Simulation summary

crystal & symmetry & measured & theory & computed minimum direct band gap [eV] \\
\hline
Li2CeSe2S & Cmmm & - & HSE06 & 1.70 \\
PdV$_2$Br$_4$Cl$_2$ & #12 & - & r²SCAN+U+rVV10 & 0.69 \\
Li$_2$CO$_3$ & #9 & Li2CO3 (C2/c): optical gap = 7.5 eV (roughly, between 7.1 and 7.6 eV by the onset's assumed shape, at 295 K, by reflection electron energy loss spectroscopy) & HSE06 & 7.06 \\
MnHfO$_3$ & #161 & - & HSE06 & 4.63 \\